Computed values

[DFT (PBEsol)] B2 PtAl (Pm3̄m): cell volume per atom = 14.3 Å³ per atom
[PBE+U] double perovskite La₂CoIrO₆: cell volume per atom = 12.8 Å³ per atom
[DFT-LDA] cubic RbGaO₂ (Fd3̄m), +1% (001) biaxial strain: cell volume per atom = 17.9 Å³ per atom
[DFT (PBEsol)] SnSiO4 (F222): cell volume per atom = 17.4 Å³ per atom
[PET-OMat-S+D3(BJ) (machine-learned potential)] trigonal Al₈Te₂Se₃S₃ (P3m1): cell volume per atom = 24.5 Å³ per atom
[PBE+U] orthorhombic RbMnPtF₅ (Imma): cell volume per atom = 17.2 Å³ per atom
[PET-OMat-S (machine-learned potential)] Ti3NbSi2Pb2 (Pmmm), at 16 GPa: cell volume per atom = 16.4 Å³ per atom
[DFT (PBE)] orthorhombic MgZnF₄ (Cmmm), -1.6% uniaxial deformation along [010]: cell volume per atom = 11.8 Å³ per atom
[MACE-MPA-0 (machine-learned potential)] tetragonal tantalum tetratelluride (P4/mcc): cell volume per atom = 29.8 Å³ per atom; vs experiment: TaTe4 (P4cc): volume = 28.89 Å³/atom (diffraction)
[DFT (PBEsol)] InAl3C3 (P-6m2), +0.75% uniaxial strain along [1-100]: cell volume per atom = 13.6 Å³ per atom
[PET-MAD-S 1.6 (machine-learned potential)] zinc-blende AlAs (F-43m): cell volume per atom = 22.9 Å³ per atom; vs experiment: volume = 22.67 Å³/atom (diffraction)
[PET-MAD-S 1.6+D3(BJ) (machine-learned potential)] monoclinic YSc₂GaN₄ (P2/m): cell volume per atom = 11.7 Å³ per atom
[DFT (PBEsol)] monoclinic NiCoB₂ (P2₁/m): cell volume per atom = 7.7 Å³ per atom
[r²SCAN+rVV10] V3Sb2 (R-3m): cell volume per atom = 17.6 Å³ per atom
[PBE+D3(BJ)] monoclinic GaNbS₄ (P2/m): cell volume per atom = 19.4 Å³ per atom
[DFT (PBEsol)] defect chalcopyrite cadmium gallium telluride: cell volume per atom = 31.4 Å³ per atom; vs experiment: volume = 31.32 Å³/atom (diffraction)
[SevenNet-l3i5 (machine-learned potential)] hexagonal cobalt monosilicide (P6₃/mmc), wurtzite input cell: cell volume per atom = 15.2 Å³ per atom
[rigid-ion Morse (force field)] BaZrSi3O9 (P-6c2): cell volume per atom = 14.7 Å³ per atom
[DFT (PBEsol)] CoF2 (P42/mnm): cell volume per atom = 11.3 Å³ per atom; vs experiment: volume = 11.68 Å³/atom (293 K, diffraction)
[DFT (PBEsol)] monoclinic YScSi₂O₇ (C2), +0.8% (100) biaxial strain: cell volume per atom = 12.3 Å³ per atom
[DFT (PBEsol)] orthorhombic Mo₂RuCuAl₈ (Pmm2): cell volume per atom = 17.6 Å³ per atom
[DFT (PBE)] V4OsSb2 (I4/mcm): cell volume per atom = 17.4 Å³ per atom
[DFT (PBEsol)] tetragonal BAl₂N₃ (I4̄m2): cell volume per atom = 8.8 Å³ per atom
[GFN1-xTB (tight binding)] trigonal GeBi₄Te₇ (P3̄m1), -0.75% uniaxial deformation along [11̄00]: cell volume per atom = 28.8 Å³ per atom
[DFT (r2SCAN)] orthorhombic HfNbN₂ (Imma): cell volume per atom = 11.1 Å³ per atom
[DFT (PBEsol)] rhombohedral Sn₂GeSi₂ (R3m): cell volume per atom = 26.1 Å³ per atom
[MACE-MPA-0 (machine-learned potential)] tetragonal rhodium(IV) oxide (I4₁/amd): cell volume per atom = 12.6 Å³ per atom
[DFT (r2SCAN)] trigonal Hg₆Se₅Te (P3m1): cell volume per atom = 30.6 Å³ per atom
[DFT (PBE)] orthorhombic HfSi₂O₆ (C222), pressure: 12 GPa (remark: doubtful): cell volume per atom = 14.3 Å³ per atom
[DFT-LDA] trigonal magnesium germanium nitride (P3m1), +3% uniaxial deformation along [0001]: cell volume per atom = 11.9 Å³ per atom
[DFT (PBE)] monoclinic IrPt₇Si₈ (Pm), +3% (100) biaxial strain: cell volume per atom = 15.8 Å³ per atom
[DFT-LDA] YSeH (P-6m2): cell volume per atom = 15.6 Å³ per atom